Simulation summary

| Crystal | Symmetry | System | Theory | Result | measured |
|---|---|---|---|---|---|
| B2 NdMg | - | - | r2SCAN | Nd d-state contribution to DOS(EF) 1.77 per eV per Nd atom | - |
| CsYI₃ | P6₃/mmc | - | r2SCAN+rVV10 | average volume per atom 44 A^3/atom | - |
| YScB₄ | P6/mmm | - | r2SCAN | formation enthalpy -0.8 eV atom⁻¹ | - |
| Na₃BiCo₂W₂O₁₂ | P1 | - | r2SCAN+U | largest atom-resolved magnetic moment 2.87 Bohr magnetons; magnetic polarization J 0.00 T; magnetic energy difference ΔE = E_other − EFM (lowest-energy other order) -19 meV per magnetic atom | - |
| zinc thioindate (ZnIn₂S₄) | I4̄2m | - | HSE06 | calculated smallest valence-to-conduction band separation at the same k-point 1.74 eV | ZnIn2S4 (hexagonal, P63mc): band gap = 2.5 eV (powder, 300 K, UV-Vis diffuse reflectance) |
| Nb₂CS MAX phase | P6₃/mmc | - | r2SCAN | total magnetic moment per atom 0.0 μ_B/atom | - |
| SrMg₂FeH₈ | P3̄m1 | - | HSE06 | calculated smallest valence-to-conduction band separation at the same k-point 3.97 eV | - |
| double perovskite Ca₂MnWO₆ | - | - | r2SCAN+rVV10 | total magnetic moment per atom 0.0 μ_B/atom | - |
| Nb₂Rh₆B | R3̄m | - | r2SCAN | average volume per atom 14 A^3/atom | - |
| LaNiSb | P6₃/mmc | NM calculation | r2SCAN | theoretical density 7.42 g/cm^3; cohesive energy 4.68 eV atom⁻¹; density of states at the Fermi energy 0.337 per eV per atom | - |
| Rb₂BaCl₄ | I4̄2d | - | PBE | theoretical density 3.27 g/cm^3; E_hull (compound itself excluded from the hull) 27 meV atom⁻¹; cohesive energy 3.54 eV atom⁻¹ | - |
| RbCdSb | P6₃/mmc | - | a fit to the RPA's screening (on r2SCAN's bands) | range-separation parameter μ 1.07 Å⁻¹ | - |
| sodium manganese(III) oxide (NaMnO₂) | Pmmn | - | r2SCAN+U | calculated energy gap 1.8 eV | - |
| ScHfTaO6 | Cc | - | PBE | calculated smallest valence-to-conduction band separation at the same k-point 3.89 eV | - |
| Eu₂SiN₃H | Immm | - | r2SCAN | shear elastic modulus 103 GPa; Young's modulus of elasticity 252 GPa | - |
| barium dihydride (BaH₂) | P6₃/mmc | - | HSE06 | calculated energy gap 2.7 eV | - |